- Ag3AuCa2Ge2S4Se4 in P2, #3: HSE06 hybrid DFT cell volume per atom 25.1 Å3/atom
- AuCaGaMgZn in C2, #5: vdW-DF3-opt1 cell volume per atom 20.1 Å3/atom
- Ir2Co2NiAl5 intermetallic in P2/m, #10: PET-OMat-S (machine-learned potential) cell volume per atom 12.6 Å3/atom
- antifluorite diberyllium carbide: DFT (PBEsol) cell volume per atom 6.7 Å3/atom; vs measured: volume = 6.77 Å³/atom (diffraction)
- Co2Pt2NiRh2 intermetallic in Pm, #6: DFT (PBEsol) cell volume per atom 12.9 Å3/atom
- ordered In0.75Ga0.25Se in Pm-3m, #221: HISS cell volume per atom 23.9 Å3/atom
- TaNbMoP3 in Amm2: PET-MAD-S 1.6 (machine-learned potential) cell volume per atom 15.4 Å3/atom
- MoNiAu2 intermetallic in P4mm, #99: DFT (PBEsol) cell volume per atom 14.8 Å3/atom
- Sr2Ga3 intermetallic in Cmcm, #63: PET-OMAD-S (machine-learned potential) cell volume per atom 27.1 Å3/atom
- BaNiO6SbSr in F-43m, #216: DFT (PBEsol) cell volume per atom 12.3 Å3/atom
- ordered Sb2Se0.5Te2.5 in P2/m, #10: PET-OMat-S+D3(BJ) (machine-learned potential) cell volume per atom 30.9 Å3/atom
- TiP4 in Cmmm: rMS-RPBEl cell volume per atom 16.3 Å3/atom